Simulation summary

r²SCAN+U run on Gd211 (Pnma) finished: average Bader charge of Ba = 1.55 e, average Bader charge of Gd = 2.10 e, average Bader charge of Cu = 1.07 e, average Bader charge of O = -1.36 e
r2SCAN run on MnCoIrSn (F-43m) finished: volume scaling exponent of the magnetic moment = 0.44, K = 184 GPa
r2SCAN run on LaAu4Sn12 (Im-3) finished: Im ε_inter at ħω = 3 eV = 15, Im ε_inter at ħω = 5 eV = 4.9
r²SCAN+rVV10 run on Mg(H2SO4)2(HSO4)2 (P2_1/c) finished: elastic tensor component C44 = 12.7 GPa, elastic tensor component C55 = 17.7 GPa, elastic tensor component C66 = 29.8 GPa, elastic tensor component C15 = -4.5 GPa, elastic tensor component C25 = -4.1 GPa, elastic tensor component C35 = 4.3 GPa
r²SCAN+rVV10 run on Rb3ScCr2Se6 (C2/m) finished: mean Bader basin volume V_Bader of Rb = 26.4 Å^3, mean Bader basin volume V_Bader of Sc = 10.8 Å^3, mean Bader basin volume V_Bader of Cr = 11.2 Å^3, mean Bader basin volume V_Bader of Se = 31.8 Å^3
r2SCAN run on TmMn2 (P63/mmc) finished: resistivity × MFP, worst axis = 57.0 ×10⁻¹⁶ Ω m²
HSE06 run on YbCdSn (P-62m) finished: calculated band gap with SOC = 0.00 eV [measured: band gap 0 eV (a metal, no gap)]
r2SCAN run on alpha-sodium disulfide (P-62m) finished: ΔE(VB1–VB2) = 0.00 eV
r2SCAN run on Y4SiSe3 (Pm-3m) finished: volume per atom = 24.2 Å³/atom
r2SCAN run on CoGeOSe (Pca2_1) finished: mean Bader basin volume V_Bader of Co = 12.8 Å^3, mean Bader basin volume V_Bader of Ge = 20.1 Å^3, mean Bader basin volume V_Bader of O = 14.3 Å^3, mean Bader basin volume V_Bader of Se = 27.6 Å^3
r2SCAN run on SrIrPdAl2 (P4/nmm) finished: electronic density of states N(EF) with SO coupling = 0.47 per eV per atom
r2SCAN run on Ag2Au5Ga (Pbam) finished: silver electric field gradient (Vzz) = 1.04 ×10²¹ V/m², Ag quadrupolar asymmetry parameter ηQ = 0.88, gallium electric field gradient (Vzz) = 3.29 ×10²¹ V/m², Ga quadrupolar asymmetry parameter ηQ = 0.16, modulus of the gallium nuclear quadrupole coupling e²Qq/h = 13.6 MHz, max. NQR freq. (Ga) = 6.84 MHz
r²SCAN+U run on Rb2AuPuO6 (I4/mmm) finished: formation energy per atom = -1.77 eV per atom
r2SCAN run on wurtzite-stannite Cu2HgSiSe4 finished: ΔE(VB1–VB2) = 0.01 eV
r2SCAN run on SrLaRu2Si2 (P4mm) finished: unscreened Drude ħω_p = 2.66 eV, smallest principal Drude plasma energy ħω_p = 2.54 eV, lowest plasmon frequency = 7.38 eV, solar absorptance of an opaque sample = 54 %, visible light transmittance of a 10 nm film = 32 %, width of the energy range where the principal components of Re ε differ in sign = 0.00 eV
r2SCAN run on Ti4Rh2N (Fd-3m) finished: formation energy per atom = -1.08 eV per atom
r²SCAN+rVV10 run on LiHgSnI3 (P2_1/m) finished: E_above_hull = 82 meV per atom, cohesive energy Ec = 2.33 eV per atom, ρ_calc = 5.21 g/cm³, spin-orbit-corrected formation energy per atom = -0.606 eV per atom
r²SCAN shifted to the HSE06 gap run on FrGeF5 (Imma) finished: long-wavelength index of refraction = 1.44, high-frequency relative permittivity = 2.08, index of refraction n for 589 nm light = 1.45, long-wavelength Δn = 0.010, birefringence at 589 nm = 0.011, Abbe value = 91
r2SCAN run on Pd6ZnBi (P4/mmm) finished: formation energy per atom = -0.29 eV per atom
r²SCAN+rVV10 run on GdTeI (Pmmn) finished: valence-band density-of-states effective mass = 1.4 m_e, NV (300 K) = 4.1e+19 per cm³, splitting between the top valence band and the next same-spin band = 0.09 eV
r2SCAN run on Ca2CuZn7 (P-4m2) finished: volume per atom = 18.2 Å³/atom
r2SCAN run on HfNbCu2Sn4 (P4mm) finished: bulk elastic modulus = 113 GPa
r2SCAN run on HfZrCuSi4 (Cmcm) finished: unscreened Drude ħω_p = 3.42 eV, smallest principal Drude plasma energy ħω_p = 2.02 eV, lowest plasmon frequency = 18.57 eV, solar absorptance of an opaque sample = 44 %, visible light transmittance of a 10 nm film = 19 %, width of the energy range where the principal components of Re ε differ in sign = 0.00 eV
r2SCAN run on Y4RuZn3 (P4/mmm) finished: first-neighbor distance r(Y–Ru) = 2.97 Å, first-neighbor distance r(Y–Zn) = 3.06 Å